* Ge2SeTe (Cm, #8), neutral Te-on-Se antisite defect (site 2 of 3), 36 atoms per supercell: r2SCAN average nearest-neighbor outward relaxation at the defect site 0.061 Å, maximum change in position of a host atom 0.127 Å
* 2H-LaBr2 (P63/mmc), sheet, 2 layers: PBE+D3(BJ) electron work function 4.05 eV
* α-Si3N4 (P31c, #159), C incorporated on the N sublattice (site 2 of 4), 1 out of 16: PBE+D3 (remark: doubtful) net spin magnetic moment per cell 0.499 Bohr magnetons, highest spin magnetic moment among all atomic sites 0.182 Bohr magnetons
* Th4AsP3 (Im-3m, #229), Ge incorporated on the As sublattice, 1 out of 4: PBEsol density of states N(E) averaged over approximately EF ± 0.4 eV 0.689 states/eV per atom
* ZrB12 (Fm-3m, #225), (001) surface, 7.4 Å slab: PBEsol electron work function 5.39 eV
* LaRh2B2C (I4/mmm, #139), (100) surface, 7.7 Å slab: PBEsol electron work function 4.02 eV
* InGaAl2N4 (Cm, #8): r²SCAN+D4 (remark: doubtful: it includes the strain energy of another functional's geometry) heat of formation -1.02 eV atom⁻¹
* Ni8SnGeSi6 (Amm2, #38): MACE-MPA-0 (machine-learned potential) (remark: doubtful: it relaxed to a cell whose proportions differ from the given one's by over 8%) bulk modulus B0 158 GPa
* Pb2SSe (R-3m), neutral Se-on-S antisite, 28-atom cell: HSE06@PBE theoretical widest band gap in the vicinity of the Fermi level 0.744 eV, theoretical HOMO-LUMO energy gap ΔEHL 0.744 eV [lab value: undoped PbS0.5Se0.5 (alloy, Fm-3m): band gap = 0.33 eV (300 K)]
* wurtzite GaAs (P63mc, #186), (10-10) surface, 3.5 Å slab: HSE06@PBE valence band maximum below the vacuum level 5.67 eV [lab value: GaAs (F-43m): ionisation energy = 5.4 eV]
* Pb3STe2 (I4/mmm, #139): r²SCANh theoretical band-gap energy 0.69 eV
* fluorite-type PtAl2 (Fm-3m, #225), (110) surface, 12.6 Å slab: rSCAN theoretical band-gap energy 0.00 eV [lab value: bulk PtAl2 (Fm-3m): band gap = 0 eV (a metal, no gap)]